crystal & space group & case & method & result & experiment \\
\hline
Bi$_2$ScO$_4$Cl & P4/mmm & - & PBEsol+SOC & calculated energy band gap 1.4 eV & - \\
intermetallic VMnFeZn & F-43m & - & PBEsol+DMFT & largest lasting magnetic moment of any d shell in the paramagnetic regime 1.504 Bohr magnetons; maximum instantaneous local moment of a d shell 2.403 Bohr magnetons; quasiparticle mass renormalisation 2.335 & - \\
TaTiW4 & C2/m & -1.6% uniaxial strain along [010] & PBEsol+DMFT & largest lasting magnetic moment of any d shell in the paramagnetic regime 0.091 Bohr magnetons; maximum instantaneous local moment of a d shell 1.586 Bohr magnetons; quasiparticle mass renormalisation 1.029 & - \\
NaAgMnTe$_2$ (sodium silver manganese telluride) & Cm & - & PBEsol+DMFT & calculated energy band gap 1.5 eV & - \\
Sr2Pt3CuSn4 & P-4m2 & - & DFT (LDA) & calculated energy band gap 0.0 eV & - \\
BeCdHgSe$_3$ (beryllium cadmium mercury selenide) & Cm & - & DFT-PBEsol & directionally averaged hole effective mass (harmonic mean) 0.161 m₀; VRH shear modulus G 21.88 GPa; E$_{VRH}$ 58.35 GPa; Poisson's ratio (Hill) 0.334; isotropic aggregate V$_P$ 3.690 km/s & - \\
Al2B6N5P3 & P3m1 & +1% uniaxial strain along [1-100] & DFT-r2SCAN & 50th-percentile optical transition energy 7.688 eV; strain energy per atom 0.984 meV/atom; uniaxial tensile stress (negative in compression) 2.914 GPa & - \\
Ta$_2$MoO$_8$ (tantalum molybdenum oxide) & Cmm2 & - & DFT-PBEsol & average electron effective mass 0.64 m₀ & - \\
CoPt2Ni3Si6 & P4mm & - & DFT (LDA) & DOS near E$_F$ (about ±0.4 eV) 0.292 states/eV per atom & - \\
intermetallic Hf$_2$V$_3$Rh & R-3m & (0001) in-plane biaxial strain of +1% & vdW-DF2 & DOS near E$_F$ (about ±0.2 eV) 0.743 states/eV per atom & - \\
TiS2 & P42/nmc & - & MACE-MPA-0+D3(BJ) (machine-learned potential) & average volume per atom 24 A^3/atom & TiS2 (C2/m): volume 39.12 Å³/atom (diffraction) \\
ordered Ba$_{0.25}$Ca$_{0.75}$MgPH & I4mm & - & DFT-r2SCAN & c$_{33}$ 54.34 GPa; c$_{44}$ 22.13 GPa; Poisson's ratio (Hill) 0.242; isotropic aggregate V$_P$ 5.578 km/s; v$_t$ (polycrystal) 3.253 km/s; Θ$_D$ (elastic) 404.6 K & - \\